Compound & Symmetry & Case & Method & Remark & Result & measured \\
\hline
L12 TaCo3 & Pm-3m & at 5 GPa & PBEsol & - & ρ_calc 13.09 g cm⁻³; mean nearest-neighbour distance 2.522 Å; shortest interatomic distance involving Co 2.522 Å & TaCo3 (α, Cu3Au type, Pm-3m) at ambient pressure: density 12.25 g/cm³ (X-ray density, metastable phase, X-ray diffraction) \\
L12 Fe3Ge & - & - & r2SCAN & - & electronic DOS in a window of about ±0.2 eV centered on the Fermi energy 0.394 states/eV per atom; Fermi velocity averaged over the Fermi surface 5.310 10⁵ m/s; spin polarization near EF 6.73 %; largest local magnetic moment (spin contribution) 2.710 μ_B & ordered moment 2.2 μB (for Fe, magnetization and Mossbauer spectroscopy) \\
cubic caesium lead fluoride & Pm-3m & -0.75% uniaxial strain along [001] & PET-MAD-S 1.6 (machine-learned potential) & - & volume 22 Å³/atom & unstrained CsPbF3 (Pm-3m): volume 21.77 Å³/atom (diffraction) \\
MoNbTe4 & P-6m2 & - & rev-vdW-DF2 & - & electronic DOS in a window of about ±0.2 eV centered on the Fermi energy 0.572 states/eV per atom & - \\
Pt2TlS3 & P-3m1 & - & PBE & - & volume 23 Å³/atom & - \\
SrBaO2 & R-3m & +2.25% shear strain between [0001] and [11-20] & LDA & - & minimum optical phonon frequency ω_min at the Γ point (imaginary modes negative) 78.62 cm^-1 & - \\
CuPt-ordered Ga2PAs & - & +1.5% uniaxial strain along [11-20] & r2SCAN+D3(BJ) & without LO-TO splitting & maximum zone-center phonon frequency (no LO-TO splitting) 361 cm^-1 & - \\
NaAgTe & P4/nmm & - & PBEsol & - & directionally averaged hole effective mass (harmonic mean) 0.147 m_0 & - \\
ZnCd3Mg2Te6 & C222 & +1% uniaxial strain along [100], other dimensions held & PBE & - & directionally averaged hole effective mass (harmonic mean) 0.272 m_0; energy difference ΔE with respect to the unstrained lattice 0.405 meV/atom; tension-positive uniaxial stress 0.484 GPa & - \\
WTiC2 & R-3m & - & LDA & - & volume 10 Å³/atom & - \\
InGaAsSb & R3m & - & PW91 & - & volume 30 Å³/atom & - \\
MoWO6 & - & two-dimensional crystal & HSE06@PBE & - & computed direct gap Eg,dir 4.111 eV & - \\
LiSc & P4mm & - & PET-OMat-S (machine-learned potential) & - & volume 22 Å³/atom & - \\
ScTlS2 & P63/mmc & - & PBEsol & - & C33 114.1 GPa; C44 30.48 GPa; Poisson's ratio (Voigt–Reuss–Hill average) 0.263; longitudinal acoustic velocity (polycrystalline average) 4.128 km s⁻¹; polycrystalline shear wave velocity 2.341 km s⁻¹; Debye characteristic temperature from elastic data 275.9 K & - \\
cubic BaFeO3 & Pm-3m & +1% biaxial strain in the (001) plane & r2SCAN & - & computed VBM–CBM gap 0.0 eV & - \\
hcp copper & - & +3% uniaxial strain along [11-20] & LDA & without LO-TO splitting & maximum zone-center phonon frequency (no LO-TO splitting) 272 cm^-1 & - \\
TaYLi4O6 & C2 & - & SevenNet-0 (machine-learned potential) & without LO-TO splitting & maximum zone-center phonon frequency (no LO-TO splitting) 723 cm^-1 & - \\
Tl2Fe3CrSe4 & P-4m2 & - & rev-vdW-DF2 & - & volume 20 Å³/atom & - \\
Mo4SSe7 & P3m1 & -0.5% biaxial strain in the (0001) plane & GFN1-xTB (tight binding) & doubtful: it relaxed to a cell whose proportions differ from the given one's by over 8% & computed direct gap Eg,dir 0.717 eV & - \\
HfMo3N4 & P2/m & - & r2SCAN & - & volume 10 Å³/atom & - \\
AgNbS3 & R-3 & R3 order with 38% unlike pairs & PBE & doubtful: it includes the strain energy of another functional's geometry & E_form -0.5 eV/atom & - \\
W2Rh3Co3 & Amm2 & +1% uniaxial strain along [001] & PBEsol & - & electronic DOS in a window of about ±0.2 eV centered on the Fermi energy 0.668 states/eV per atom; spin polarization near EF -8.10 %; largest local magnetic moment (spin contribution) 0.569 μ_B; tension-positive uniaxial stress 3.908 GPa & - \\
ZrI4 & P-43m & - & PBE0@PBE & - & computed direct gap Eg,dir 4.652 eV & - \\
HfMgSi2O7 & C2 & +2.4% biaxial strain in the (010) plane & PET-MAD-S 1.6 (machine-learned potential) & - & energy difference ΔE with respect to the unstrained lattice 9.949 meV/atom; mean in-plane stress σ∥ (positive = tensile) 5.801 GPa & - \\